DFT results

MgZnGe$_3$O$_8$ [Cm], neutral Mg$_{\mathrm{i}}$ defect, calculated in a cell of 26 atoms by DFT-HSE06 => theoretical largest gap near E$_F$ 3.405 eV, theoretical E$_{LUMO}$ − E$_{HOMO}$ 3.405 eV
Cd$_2$HgAsI$_3$ [Pm], Au$_{\mathrm{Cd}}$ defect (site 2 of 2), 1-in-8 replacement by AM05 => theoretical largest gap near E$_F$ 0.650 eV, theoretical E$_{LUMO}$ − E$_{HOMO}$ 0.000 eV
potassium manganese chloride (KMnCl$_3$) [P2$_1$/m], neutral Mn$_{\mathrm{i}}$ defect, calculated in a cell of 30 atoms by DFT-PBEsol (remark: not the ground state) => theoretical largest gap near E$_F$ 0.489 eV, theoretical E$_{LUMO}$ − E$_{HOMO}$ 0.254 eV
Ta3O7F [Cmmm] by TPSSh => theoretical largest gap near E$_F$ 3.135 eV, theoretical E$_{LUMO}$ − E$_{HOMO}$ 3.135 eV
InAlAsSb [Pmn2$_1$] by CAM-B3LYP => theoretical largest gap near E$_F$ 3.256 eV, theoretical E$_{LUMO}$ − E$_{HOMO}$ 3.256 eV
YSc$_5$InN$_7$ [Cm] by DD-RSH-CAM => theoretical largest gap near E$_F$ 1.772 eV, theoretical E$_{LUMO}$ − E$_{HOMO}$ 1.772 eV
sillimanite (Al2SiO5) [Pnma], Fe substituting for Si, 1 in 4 by DFT-HSE06 => theoretical largest gap near E$_F$ 2.027 eV, theoretical E$_{LUMO}$ − E$_{HOMO}$ 2.027 eV, net spin magnetisation per cell 4 μB, largest atomic spin magnetic moment 3.082 μB; vs expt.: undoped Al2SiO5 (Pnma): band gap 9.1 eV (single crystal, XPS valence edge plus core-level electron energy loss onset)
stannite-type Cu$_2$HgGeS$_4$, Te$_{\mathrm{S}}$ defect, 1-in-16 replacement by HSE12s => theoretical largest gap near E$_F$ 1.160 eV, theoretical E$_{LUMO}$ − E$_{HOMO}$ 1.160 eV; vs expt.: undoped Cu2HgGeS4 (high-temperature orthorhombic, Pmn21): band gap 1.6 eV